DFT results

1. ordered SrMg$_{0.5}$Cd$_{1.5}$SbBi [Cm]: HSE06 unit cell dimension a 17.90 Å, b 4.796 Å, cell length c 8.286 Å, density ρ 6.309 g cm⁻³, average nearest-neighbor distance 3.013 Å, conventional unit cell angle β 117.5 °
2. BIn$_3$N$_2$P$_2$ [P3m1]: r2SCAN unit cell dimension a 3.592 Å, cell length c 12.22 Å, density ρ 5.414 g cm⁻³, average nearest-neighbor distance 2.047 Å, min. B–1NN distance 1.538 Å, longest B bond length in the first coordination shell 1.538 Å
3. ZnCuAl4O8 [F-43m], at 4 GPa: r2SCAN unit cell dimension a 8.029 Å, density ρ 4.682 g cm⁻³, average nearest-neighbor distance 1.904 Å, min. Cu–1NN distance 1.938 Å, longest Cu bond length in the first coordination shell 1.938 Å, ΔV/V$_0$ -1.805 %
4. Cs$_2$AgBiBr$_6$ (caesium silver bismuth bromide) [Fm-3m], (111)-plane biaxial strain: +1%: PBEsol unit cell dimension a 11.22 Å, density ρ 4.998 g cm⁻³, average nearest-neighbor distance 3.005 Å, min. Br–1NN distance 2.763 Å, longest Br bond length in the first coordination shell 2.847 Å, lattice strain Δd/d$_0$ of the (111) planes -1.187 %; vs observed: unstrained Cs2AgBiBr6 (Fm-3m): a = 11.29 Å (293 K, powder X-ray diffraction)
5. Sb$_3$Sn [R-3m], -1% strain applied along the [11-20] axis: r2SCAN unit cell dimension a 8.611 Å, cell length c 11.51 Å, density ρ 6.564 g cm⁻³, average nearest-neighbor distance 2.895 Å, min. Sn–1NN distance 2.971 Å, longest Sn bond length in the first coordination shell 3.325 Å
6. ordered Mg$_{0.5}$Zn$_{0.5}$SnP$_2$O$_8$ [C2/m], (001)-plane biaxial strain: +3%: r2SCAN unit cell dimension a 15.56 Å, b 5.433 Å, cell length c 7.831 Å, density ρ 4.071 g cm⁻³, average nearest-neighbor distance 1.608 Å, min. O–1NN distance 1.490 Å
7. C12H12S4 [P21/c]: r2SCAN+D3(BJ) unit cell dimension a 6.279 Å, b 14.01 Å, cell length c 12.79 Å, density ρ 1.684 g cm⁻³, average nearest-neighbor distance 1.238 Å, conventional unit cell angle β 94.30 °
8. ordered Cd$_{0.5}$Zn$_{0.5}$Te [Pna2$_1$]: r2SCAN unit cell dimension a 7.719 Å, b 8.956 Å, cell length c 7.344 Å, density ρ 5.664 g cm⁻³, average nearest-neighbor distance 2.693 Å, min. Cd–1NN distance 2.833 Å